DFT results

mTASK run on HgGaAlS3Se (P1) finished: computed E_gap = 2.79 eV
HISS run on La3Cr2N6(101) surface (I4/mmm), 11.2 Å thin film finished: computed E_gap = 0.00 eV
HSEsol run on Sr2CuO2Br (R-3m), (11-20) surface, 6.0 Å film finished: computed E_gap = 2.79 eV
hybrid DFT (HSE06) run on CaPd2Sn(10-10) surface (P63/mmc), 7.9 Å thin film finished: computed E_gap = 0.00 eV
hybrid DFT (HSE06) run on RbNaCdTeSe (Ama2) finished: computed E_gap = 2.32 eV
hybrid DFT (HSE06) run on Ti2Fe3Sb2(11-20) surface (R3m), 8.3 Å thin film finished: computed E_gap = 0.46 eV
HSEsol run on Ni2SeTe2(001) surface (P-1), 19.9 Å thin film finished: computed E_gap = 0.00 eV
hybrid DFT (HSE06) run on Hf5NbRu6(001) surface (Immm), 13.6 Å thin film finished: computed E_gap = 0.00 eV
DFT (r2SCAN) run on Ru2IrSi3 (P4/mmm), (110) surface, 8.3 Å film finished: computed E_gap = 0.00 eV
hybrid DFT (HSE06) run on CeRuSi3(100) surface (I4mm), 10.4 Å thin film finished: computed E_gap = 0.00 eV; vs experiment: bulk CeRuSi3 (I4mm): band gap = 0 eV (a metal, no gap)
hybrid DFT (HSE06) run on Ga2AlN3 (C2221) finished: computed E_gap = 3.81 eV; vs experiment: Ga2AlN3 (alloy, P63mc): band gap = 4.09 eV (film, photoluminescence peak)
hybrid DFT (HSE06) run on In5SnAs3Te (P1) finished: computed E_gap = 0.23 eV
TASK run on IrSiTe (P21/c) finished: computed E_gap = 1.32 eV
hybrid DFT (HSE06) run on Pd2Ni2Zn3(110) surface (R-3m), 10.5 Å thin film finished: computed E_gap = 0.00 eV
DFT (r2SCAN) run on orthorhombic CaTiO3 (Pnma), (001) surface, 10.7 Å film finished: computed E_gap = 3.11 eV; vs experiment: bulk CaTiO3 (Pnma): band gap = 3.5 eV (powder)
hybrid DFT (HSE06) run on MgSnGe2O6 (R3), 2D sheet, 1-layer-thick film finished: computed E_gap = 4.61 eV
DFT (r2SCAN) run on BaAg2HfSe4(001) surface (I222), 8.5 Å thin film finished: computed E_gap = 1.90 eV
r2SCAN+rVV10 run on Mg3NiIn3Ge2(10-10) surface (P-62m), 12.5 Å thin film finished: computed E_gap = 0.00 eV
DFT-PBEsol run on Ti4AlSb, (110) film, about 10 Å thick (on the ordered crystal's own axes), with Sc for the outermost Ti finished: computed E_gap = 0.00 eV
DFT (r2SCAN) run on C40 niobium digermanide(0001) surface, 6.8 Å thin film finished: computed E_gap = 0.00 eV; vs experiment: bulk NbGe2 (P6222): band gap = 0 eV (a metal, no gap)
DFT (LDA) run on Sb2SeTe2 (P21/m), 2D sheet, 1-layer-thick film finished: computed E_gap = 0.74 eV; vs experiment: bulk Sb2SeTe2 (alloy, R-3m): band gap = 0.42 eV (98 K, FTIR)
rMS-RPBEl run on Ta4Mo(101) surface (I4/mmm), 9.5 Å thin film finished: computed E_gap = 0.00 eV
LDA+U run on Cs3CrF6 (Fm-3m) finished: computed E_gap = 3.67 eV
HISS run on BaMg2FeH8 (P-3m1) finished: computed E_gap = 4.41 eV